[DFT (r2SCAN)] BaHo2PdO5 (space group P4/mbm): formation energy = -2.99 eV per atom
[r²SCAN+rVV10] Bi5Sn2Na4 (001) (space group P2/m) (remark: perhaps lowered by a distortion): surface energy = 0.30 J/m²
[DFT (r2SCAN)] Al3CaLiN4 (space group I4_1/a): volume = 11.1 Å³ per atom [measured: volume 11.13 Å³/atom (293 K, diffraction)]
[DFT (r2SCAN)] Co4Fe5Ge (space group C2/m): ratio of the second-greatest to the greatest of the three principal plasma energies = 0.98, share of sunlight that a flat surface absorbs = 39 %, transmittance of daylight through a film 10 nm thick = 22 %, plasmonic quality −ε1/ε2 at 633 nm = 0.07, reflectance at 633 nm = 56 %, contrast of the reflectance between polarisations at 633 nm = 1 points
[hybrid DFT (HSE06)] Al4CdAs4S (space group R3m): lattice thermal conductivity along a at 300 K by the Boltzmann equation in HSE06 = 25.28 W/(m K), lattice thermal conductivity along b at 300 K by the Boltzmann equation in HSE06 = 25.28 W/(m K), lattice thermal conductivity along c at 300 K by the Boltzmann equation in HSE06 = 8.68 W/(m K), free path beyond which half of the heat is carried at 300 K by the Boltzmann equation in HSE06 = 93.1 nm, mean lattice thermal conductivity with one isotope of each element at 300 K by the Boltzmann equation in HSE06 = 19.99 W/(m K), share of the heat-carrying phonons' scattering that is by four-phonon collisions at 300 K by the Boltzmann equation in HSE06 = 14.0 %
[hybrid DFT (HSE06)] Be2MgTe3 (space group Cmc2_1): theoretical least direct gap = 3.35 eV, density = 4.59 g/cm³, energy above competing phases = 34 meV/atom
[DFT (r2SCAN)] CoMo4Zr9 (space group P6_3/mmc): ratio of the second-greatest to the greatest of the three principal plasma energies = 0.90, share of sunlight that a flat surface absorbs = 36 %, transmittance of daylight through a film 200 nm thick = 0.00 %, plasmonic quality −ε1/ε2 at 555 nm = 0.11, reflectance at 555 nm = 60 %, contrast of the reflectance between polarisations at 555 nm = 4 points
[DFT (r2SCAN)] TlGaO2 (space group Ima2): lattice thermal conductivity in its best direction at 300 K by the Boltzmann equation in r2SCAN = 1.71 W/(m K)